DFT results

HSE06 run on CuI (P3m1), sheet, 1 layer finished: calculated smallest direct gap = 3.373 eV [lab value: bulk CuI (sphalerite, F-43m): band gap 2.95 eV (298 K, direct)]
PBEsol run on CoNiSi4 (P4/mmm), (101) surface, 12.3 Å film finished: work function = 4.96 eV
LDA run on As2Se3, I substituting for Se (site 1 of 3) in a sheet, 8.33% I (remark: doubtful) finished: work function = 4.48 eV
r2SCAN+SOC run on ThCd3, (0001) film, about 10 Å thick, with Ag for the outermost Cd finished: work function = 3.67 eV
HSE06@PBE run on M'-YTaO4 (No. 13), Ta_i^0, simulation box of 24 atoms finished: calculated widest gap near the Fermi level = 3.507 eV, calculated gap between filled and empty levels = 0.937 eV, net spin moment of the cell = 0.988 μB, largest spin moment on one atom = 0.350 μB [lab value: undoped YTaO4 (P2/c): band gap 5.1 eV (powder, absorption edge and luminescence excitation)]
LAK run on InGa2PSb2 (No. 119), (100) surface, 8.5 Å thin film finished: ionization potential = 4.59 eV
PBE0@PBE run on GaSb, (10-10)-oriented film, roughly 8 angstroms thick finished: calculated smallest direct gap = 1.897 eV
PBE run on SrTiO3 (No. 160), vanadium incorporated on the Ti sublattice, dopant: V, 25% finished: largest spin moment on one atom = 0.650 μB
PBE run on LiF (No. 225), (001) surface, 13.7 Å thin film finished: electron affinity = 0.76 eV [lab value: LiF (Fm-3m): electron affinity 1 eV (nanostructure, 15 nm nanocrystalline film on Si(001), not epitaxial, (e)]
rVV10 run on SnPbSeTe (No. 160), Cu_Sn, site fraction 1/7 finished: lattice constant a = 4.452 Å, lattice constant c = 22.30 Å, mean distance from the doped site to its 6 nearest neighbours = 3.122 Å, change in volume per atom = -2.252 %
r2SCAN run on bcc Sr, (001) surface, 7.0 Å thin film finished: work function = 2.58 eV [lab value: Sr (phase not stated): work function 2.59 eV (relatively uncertain value, thermionic emission)]
LDA run on WGeSi (No. 63), (001) surface, 11.5 Å thin film finished: calculated band gap = 0.00 eV
PBEsol run on WC-type NbN (No. 187), (11-20) surface, 4.4 Å thin film (remark: doubtful: it includes the strain energy of another functional's geometry) finished: surface energy = 3.22 J/m²
r2SCAN run on half-Heusler NbFeSb, (110) surface, 4.2 Å thin film (remark: doubtful: the gap is so narrow that the bands may be crossed or inverted) finished: calculated band gap = 0.08 eV [lab value: bulk NbFeSb (F-43m): band gap 0.51 eV (at an unstated temperature, from high-temperature transport measurements)]
LDA run on Nb2MoN3 (No. 63), (100) surface, 13.1 Å thin film finished: calculated band gap = 0.00 eV
LDA run on HfZrS4 (P-3m1), Al substituting for Zr, 1 in 4 finished: calculated gap between filled and empty levels = 0.000 eV